Computed values

Calculations on GeO2 (germanium(IV) oxide) [C2/m] with hybrid DFT (HSE06) yield a computed energy band gap of 4.34 eV. When GeO2 (rutile, P42/mnm) is measured, the band gap is 4.68 eV (10 K, optical absorption). Calculations on Ta2NbWC4(110) surface [P4mm] (4.4 Å film) with hybrid DFT (HSE06) yield a computed energy band gap of 0.00 eV. Calculations on Mg3In2Ga(010) surface [Cmmm] (20.4 Å film) with HSEsol yield a computed energy band gap of 0.00 eV. Calculations on the (11-20) surface of Ba3Sr [P-6m2] (6.4 Å film) with hybrid DFT (HSE06) yield a computed energy band gap of 0.00 eV. With B3LYP, we obtain for Ga2Al3BSb5As [Cm] a computed energy band gap of 1.18 eV. With PBEsol+DMFT, we obtain for PtNi4Cu4 [I4/mmm] a computed energy band gap of 0.00 eV. Calculations on the (110) surface of MnBiO4 [I41/amd] (10.2 Å film) with hybrid DFT (HSE06) yield a computed energy band gap of 0.00 eV. With WC, we obtain for NbAu4 [I4/m] a computed energy band gap of 0.00 eV. Calculations on the (110) surface of LaYAgZn [F-43m] (12.9 Å film) with hybrid DFT (HSE06) yield a computed energy band gap of 0.00 eV. Calculations on LaGa6(101) surface [P4/nbm] (4.7 Å film) with hybrid DFT (HSE06) yield a computed energy band gap of 0.00 eV. With hybrid DFT (HSE06), we obtain for Zn5Cd3S2Se4Te2 [Cm] a computed energy band gap of 1.39 eV. Calculations on Y3PBi2(10-10) surface [P-3m1] (3.6 Å film) with DFT (PBEsol) yield a computed energy band gap of 0.00 eV.